Calculated properties

Q: What does GGA-PBE give for monoclinic ZrO2 ((001) biaxial strain, ε = +0.75%)?
A: The volume is 12.1 Å³ per atom.
As measured, unstrained ZrO2 (P21/c) has a volume of 11.88 Å³/atom (diffraction).

Task: estimate the PET-OMat-S (machine-learned potential) result for LiFePO4 (R-3) (+1.5% biaxial strain in the (0001) plane) (remark: not the ground state).
Answer: volume 12.2 Å³ per atom
In the lab, unstrained LiFePO4 (Pnma) shows a volume of 10.41 Å³/atom (293 K, diffraction).

Task: estimate the PBE+U result for K2Li4Mn2O5 (P21/c).
Answer: volume 14.6 Å³ per atom

Q: What does GGA-PBEsol give for BaHgS2 (R-3m)?
A: The volume is 37.8 Å³ per atom.
Measurements on BaHgS2 (Pmc21) find a volume of 27.86 Å³/atom (296 K, diffraction).

Q: What does GGA-PBE give for Cu2GaAlO4 (C2/m)?
A: The volume is 10.9 Å³ per atom.

Q: What does GGA-PBE give for In2NiSn (P3m1) (at 2 GPa)?
A: The volume is 22.0 Å³ per atom.

Q: What does GFN1-xTB (tight binding) give for ordered In0.5Ga0.5As (P3m1)?
A: The volume is 25.2 Å³ per atom.

Task: estimate the PET-OMAD-S+D3(BJ) (machine-learned potential) result for KLi6BiO6 (R-3m) (+1% uniaxial strain along [1-100]).
Answer: volume 10.3 Å³ per atom
Experiment gives unstrained KLi6BiO6 (R-3m) a volume of 10.65 Å³/atom (293 K, diffraction).

Task: estimate the PET-MAD-S 1.6 (machine-learned potential) result for Ti2TaNbRu4 (Pmmm).
Answer: volume 15.3 Å³ per atom

Task: estimate the GGA-PBE result for LaInGe (P-6m2).
Answer: volume 26.5 Å³ per atom

Task: estimate the r²SCAN result for PtCoSi4 (R-3m) (at 10 GPa).
Answer: volume 13.4 Å³ per atom

Q: What does MACE-MPA-0 (machine-learned potential) give for wurtzite AlSb ((11-20) biaxial strain, ε = +2.4%)?
A: The volume is 30.8 Å³ per atom.
As measured, unstrained AlSb (F-43m) has a volume of 28.86 Å³/atom (diffraction).

Task: estimate the LDA result for Zr3NbO8 (P4/mmm) (at 4.5 GPa).
Answer: volume 10.1 Å³ per atom

Q: What does GGA-PBE give for La2Ni5Cu5 (Amm2) ((001) biaxial strain, ε = -3%)?
A: The volume is 14.6 Å³ per atom.

Task: estimate the rVV10 result for Ge2C3 (R-3m) (at 4.5 GPa).
Answer: volume 11.1 Å³ per atom

Task: estimate the GGA-PBE result for Fe4Mn (R-3m) (at 4.5 GPa).
Answer: volume 10.4 Å³ per atom